With optB88-vdW, we obtain for CaMgCd2Cl8 (P2/m) a volume of 25.0 Å³ per atom.
With vdW-DF-cx, we obtain for Mg3ZnO4 (P4/mmm) (-3.6% uniaxial strain along [001]) a volume of 9.5 Å³ per atom.
With optB86b-vdW, we obtain for orthorhombic WOS (Cmmm) (uniaxially strained by +2% along [100]) a volume of 14.5 Å³ per atom.
With PBEsol, we obtain for cubic GeS (Fm$\bar{3}$m) a volume of 19.0 Å³ per atom. Measurements on GeS (Pnma) find a volume of 20.54 Å³/atom (diffraction).
Calculations on trigonal AuNiPdSn (P3m1) ((11$\bar{2}$0) plane strained biaxially by -2.4%) with PBEsol yield a volume of 17.5 Å³ per atom.
Calculations on rhombohedral Mg$_{4}$Sn$_{2}$SiGeO$_{12}$ (R3) with r2SCAN+rVV10 yield a volume of 10.0 Å³ per atom.
Calculations on hexagonal WC with PBEsol yield a volume of 10.3 Å³ per atom. Experimentally, WC (P-6m2) has a volume of 10.38 Å³/atom (300 K, diffraction).
With PBE, we obtain for tetragonal Ca$_{2}$BiTaO$_{6}$ (P4/mmm) a volume of 15.3 Å³ per atom.
With rSCAN, we obtain for CdTe a volume of 35.0 Å³ per atom. In the lab, it shows a volume of 34.01 Å³/atom (diffraction).
Calculations on polydymite (Ni$_{3}$S$_{4}$) with PET-OMat-S (machine-learned potential) yield a volume of 15.0 Å³ per atom. As measured, it has a volume of 15.10 Å³/atom (diffraction).
With PBEsol, we obtain for tetragonal Li$_{2}$PbGeTe$_{4}$ (I$\bar{4}$) a volume of 34.0 Å³ per atom.
Calculations on monoclinic ordered AlAs$_{0.5}$Sb$_{0.5}$ (Cm) (Cm-type order, 50% pairs of dissimilar atoms) with PBEsol yield a volume of 26.0 Å³ per atom.
With rev-vdW-DF2, we obtain for Ru2Cl5Br (Amm2) a volume of 22.9 Å³ per atom.
Calculations on monoclinic Cr$_{2}$F$_{5}$ (C2/c) (uniaxially strained by -2.25% along [010]) with revPBE yield a volume of 13.2 Å³ per atom. In the lab, unstrained Cr2F5 (C2/c) shows a volume of 12.85 Å³/atom (diffraction).
With PBE, we obtain for rhombohedral Zr$_{3}$Ge$_{3}$N$_{8}$ (R3) a volume of 13.8 Å³ per atom.
With MS2, we obtain for Tl3AsSe3 (R3m) (at 2 GPa) a volume of 26.7 Å³ per atom. When Tl3AsSe3 (R3m) at ambient pressure is measured, the volume is 28.50 Å³/atom (diffraction).
With LDA, we obtain for hexagonal TiSiC$_{2}$ (P6$_{3}$mc) a volume of 11.4 Å³ per atom.
Calculations on SnGe (F-43m) (+1.5% biaxial strain in the (001) plane) with RPBE yield a volume of 31.6 Å³ per atom.
With SevenNet-0+D3(BJ) (machine-learned potential), we obtain for SnSiCO6 (P2) a volume of 13.5 Å³ per atom.
Calculations on rhombohedral Lu$_{4}$ScGaAl$_{2}$O$_{12}$ (R3) (uniaxially strained by -1.2% along [1$\bar{1}$00]) with SevenNet-0 (machine-learned potential) yield a volume of 11.6 Å³ per atom.
With PBE, we obtain for Sn6Mn6Y (P6/mmm, #191) (-1.2% axial strain in the [0001] direction) a volume of 17.7 Å³ per atom.
Calculations on tetragonal GeBi$_{2}$S$_{2}$Te$_{2}$ (I$\bar{4}$m2) with MACE-MPA-0 (machine-learned potential) yield a volume of 29.0 Å³ per atom.
With SevenNet-0 (machine-learned potential), we obtain for tetragonal ordered Ba$_{0.5}$Sr$_{0.5}$F$_{2}$ (P4/nmm) ((001) plane strained biaxially by -0.5%) a volume of 18.7 Å³ per atom.
With LDA, we obtain for half-Heusler LiAuSb a volume of 20.5 Å³ per atom.
With r2SCAN+rVV10, we obtain for cubic GaAlO$_{3}$ (Pm$\bar{3}$m) a volume of 9.4 Å³ per atom.
With MACE-MPA-0 (machine-learned potential), we obtain for ZnO (uniaxially strained by +1.6% along [1$\bar{1}$00]) a volume of 12.5 Å³ per atom. In experiments on unstrained ZnO (P63mc), the volume is 11.90 Å³/atom (298 K, diffraction).
Calculations on cubic Pt$_{3}$Ge (Fm$\bar{3}$m) (at a pressure of 15 GPa) with MACE-MPA-0 (machine-learned potential) yield a volume of 14.8 Å³ per atom.
Calculations on monoclinic TaSbSe$_{5}$ (Pm) (at a pressure of 2 GPa) with LDA yield a volume of 25.9 Å³ per atom.
Calculations on orthorhombic HfGeO$_{4}$ (Cmmm) ((010) plane strained biaxially by -2.4%) with MACE-MPA-0 (machine-learned potential) yield a volume of 10.7 Å³ per atom. As measured, unstrained HfGeO4 (I41/a) has a volume of 10.34 Å³/atom (diffraction).
Calculations on orthorhombic Na$_{3}$Li$_{2}$CoO$_{4}$ (Pmn2$_{1}$) with PBE+U yield a volume of 12.0 Å³ per atom.
With rigid-ion Morse (force field), we obtain for reidite (SiZrO$_{4}$) (at a pressure of 3 GPa) a volume of 9.8 Å³ per atom. In the lab, SiZrO4 (I41/a) at ambient pressure shows a volume of 9.81 Å³/atom (diffraction).
With PET-OMAD-S (machine-learned potential), we obtain for rhombohedral In$_{2}$B$_{3}$NAs$_{4}$ (R3m) a volume of 16.0 Å³ per atom.